1. orthorhombic LaTiO3F (space group Pnma): HSE computed least direct gap 5.46 eV
2. tetragonal SrMoO4: r²SCAN (remark: without LO-TO splitting) highest zone-center phonon 902 cm-1 [observed: highest zone-centre phonon 886 cm⁻¹ (powder, FT-Raman)]
3. CuPt-ordered GaAlAs2: HSE computed band gap 1.72 eV
4. PbInTe2 (space group R-3m): isotropic Eliashberg theory in PBEsol superconducting temperature by isotropic Eliashberg theory 3.3 K
5. hexagonal NaLiPd2 (space group P-6m2), wavelength: 633, thickness: 10: r2SCAN, from the optical spectrum plasma energy of the free electrons 6.03 eV
6. SrZnF4 (space group I41/a): r²SCAN density 4.41 g/cm³, energy above competing phases 17 meV/atom, cohesive energy 4.53 eV/atom
7. Tm2UO6 (space group Immm): r²SCAN shear modulus 85 GPa, Young's modulus 224 GPa
8. tetragonal Pt5AlP (space group P4/mmm): GGA-PBEsol phonon-limited resistivity at 300 K along the best direction 14.90 μΩ cm, ratio of the highest to the lowest resistivity by direction 1.57, phonon-limited resistivity at 77 K by Ziman's formula 3.93 μΩ cm, rise of the phonon-limited resistivity with temperature at 300 K 0.35 % per K, Drude lifetime of the electrons at 300 K 27.6 fs, plasma energy in PBEsol 3.00 eV
9. cubic CCl4 (space group I-43m): rev-vdW-DF2 magnetic moment 0.00 μB/atom
10. MgSb2I2 (space group R-3m): r2SCAN+rVV10 magnetic moment 0.00 μB/atom
11. Cs4LuSc3O8 (space group P1), temperature: 300: Boltzmann equation in r2SCAN mean lattice thermal conductivity in r2SCAN at 300 K 0.94 W/(m K), lattice thermal conductivity in its worst direction at 300 K by the Boltzmann equation in r2SCAN 0.84 W/(m K), ratio of the best direction's lattice thermal conductivity to the worst's at 300 K by the Boltzmann equation in r2SCAN 1.25, mean width of the phonons, as a share of their frequency, at 300 K by the Boltzmann equation in r2SCAN 7.3 %, share of the lattice thermal conductivity that is tunnelling between modes at 300 K by the Boltzmann equation in r2SCAN 50 %
12. hexagonal Zr5C3S (space group P63mc): r²SCAN phonon-limited resistivity at 300 K along the best direction in r2SCAN 27.85 μΩ cm, ratio of the highest to the lowest resistivity by direction in r2SCAN 6.57, phonon-limited resistivity at 77 K by Ziman's formula in r2SCAN 4.14 μΩ cm, rise of the phonon-limited resistivity with temperature at 300 K in r2SCAN 0.417 % per K, Drude lifetime of the electrons at 300 K in r2SCAN 19.8 fs, plasma energy in r2SCAN 2.53 eV
13. tetragonal LiGaGeSe4 (space group I-4): r2SCAN+rVV10 formation energy -0.72 eV/atom
14. monoclinic Tl2TiO3 (space group P21/m): r2SCAN+rVV10 change of the mean refractive index with pressure 33.52 10⁻³ per GPa, largest stress-optic coefficient 25.03 per TPa, largest acousto-optic figure of merit for longitudinal sound 90.21 10⁻¹⁵ s³/kg, largest Brillouin figure n⁷p²/ρv 1331 10⁻⁹ m² s/kg
15. glaserite-type Tl2MoO4 (space group P-3m1): r2SCAN+rVV10 density 7.10 g/cm³, cohesive energy 4.83 eV/atom
16. cubic AsTe (space group Fm-3m): GGA-PBEsol coherence length without defects 156 nm, product of λ and the phonons' mean square energy 139 meV², spread of the superconducting gap over the Fermi surface 39 %, London penetration depth without defects 24 nm, logarithmic mean energy of the phonons that couple 11.3 meV, depairing current density without defects 113 MA/cm²
17. orthorhombic Ba4Hg (space group Immm): r2SCAN+rVV10 computed band gap 0.00 eV
18. 4H-PbI2 (space group P63mc): PBEsol, with the gap widened to HSE06's electronic permittivity with the gap widened to HSE06's 5.5, static permittivity with the gap widened to HSE06's 17.8
19. NaZr2N3 (space group C2/m): GGA-PBEsol computed least direct gap 0.80 eV
20. tetragonal CsHfF5 (space group P4/mmm): r²SCAN density 4.45 g/cm³, energy above competing phases 64 meV/atom, cohesive energy 5.44 eV/atom
21. orthorhombic NaLiAu (space group Pnma), wavelength: 633, thickness: 10: PBE, for the best-conducting or the mean polarisation energy of the lowest plasmon for the best-conducting or the mean polarisation 2.71 eV
22. cubic Rb2AlBO4 (space group F-43m): HSE computed least direct gap 6.46 eV
23. RhOsO4 (space group Cmmm): r²SCAN largest atomic moment 0.20 μB, magnetisation 0.00 T, size of the spin polarisation at Fermi level 0.0 %, lead of parallel spins over the best other order -7.9 meV per magnetic atom
24. hexagonal RhCuH2 (space group P-6m2): r²SCAN magnetic moment 0.00 μB/atom